- MnO (R-3m): PET-OMat-S (machine-learned potential) (remark: doubtful) volume 12 Å³/atom; vs experiment: MnO (Fm-3m): volume 10.97 Å³/atom (diffraction)
- manganese disulfide (MnS₂) (#62): PBEsol volume 16 Å³/atom; vs experiment: MnS2 (Pa-3): volume 18.76 Å³/atom (diffraction)
- ordered Cd₀.₇₅Zn₀.₂₅Te (#215): PBE volume 35 Å³/atom
- ordered CdS₀.₅Se₀.₅ (#123), input structure in space group P4/mmm: PET-OMat-S (machine-learned potential) volume 22 Å³/atom
- ordered Ga₀.₃₇₅Al₀.₆₂₅N (#156), P3m1 atomic arrangement with 25% mixed pairs: SevenNet-0 (machine-learned potential) volume 11 Å³/atom
- wurtzite AlP (P63mc): PBE+D3(BJ) volume 20 Å³/atom
- MnTiSr₂Se₆ (#225): LDA volume 23 Å³/atom
- PtRu₉ (#187): r²SCAN volume 14 Å³/atom
- D023 ZrAl3 (I4/mmm): PBE volume 17 Å³/atom; vs experiment: volume 17.26 Å³/atom (diffraction)
- MoWS₂Se₂ (#156): GFN1-xTB (tight binding) volume 18 Å³/atom
- ordered Si₀.₅Ge₂.₅N₄ (#6), +1.6% (001) biaxial strain: r²SCAN volume 12 Å³/atom
- SnSe2 (Ibam): r2SCAN+D3(BJ) volume 33 Å³/atom; vs experiment: SnSe2 (P-3m1): volume 25.64 Å³/atom (diffraction)
- MoWSe₂Te₂ (#11), uniaxially strained by +1.5% along [100]: PBE+D3(BJ) volume 23 Å³/atom
- SnPb₂S₃ (#71): LDA volume 25 Å³/atom
- Zn₃Si₂GeN₆ (#157), uniaxially strained by -0.8% along [112̄0]: PET-OMat-S (machine-learned potential) volume 11 Å³/atom
- ordered Sn₀.₅Si₀.₅O₂ (#3): r²SCAN volume 14 Å³/atom